DFT results

Ba-site Sr in Ba2ScPd4Sb3 (No. 21) (1-in-6 replacement) was studied in OFR2 (remark: doubtful: it includes the strain energy of another functional's geometry), where its substitution energy equals 0.05 eV.
V5Se4 (No. 87) was studied in HSEsol, where its density of states within about 0.4 eV of the Fermi level equals 0.426 states/eV per atom.
Within r2SCAN meta-GGA, TbPo (No. 225) is found to have a volume of 32.9 Å³ per atom. Experimentally, it has a volume of 30.58 Å³/atom (diffraction).
A (100) slab of VCo3Ni4 (No. 139) (thickness t = 3.4 Å) was studied in GGA-PBEsol, where its density of states within about 0.2 eV of the Fermi level equals 1.338 states/eV per atom, its spin polarisation near the Fermi level equals -54.86 % and its largest spin moment on one atom equals 1.838 μB.
Within WC, V8Ga4B3C (No. 160) (remark: doubtful: it includes the strain energy of another functional's geometry) is found to have a formation energy of -0.44 eV per atom.
AgBS2 (No. 161) was studied in PET-OMat-S (machine-learned potential) (remark: doubtful: it relaxed to a cell whose proportions differ from the given one's by over 8%), where its bulk modulus equals 28 GPa.
Neutral O in an interstitial position in Sc2GeSb2Te7 (No. 164) (36 atoms per supercell) was studied in r²SCAN+rVV10, where its largest shift of a host atom equals 1.258 Å.
Within r2SCAN meta-GGA, a sheet of Pd2S3 (Pmmn) (1 layer) is found to have a calculated smallest direct gap of 0.912 eV.
Within HSE06 hybrid DFT, the (010) surface of Sc4CN (C2/m) (6.5 Å film) is found to have a density of states within about 0.2 eV of the Fermi level of 0.660 states/eV per atom.
Within r2SCAN meta-GGA, Ba2SrPbO5 (No. 111) (remark: doubtful) is found to have a hole mass (harmonic mean over directions) of 1.311 m_e.
Within SevenNet-l3i5 (machine-learned potential), S substituting for Se in cubic Na3PSe4 (I-43m) (1 in 16) is found to have a substitution energy of -0.25 eV.
A (110) slab of MgYCu2 (No. 225) (thickness t = 4.6 Å) was studied in MGGAC (remark: doubtful), where its density of states within about 0.2 eV of the Fermi level equals 0.995 states/eV per atom.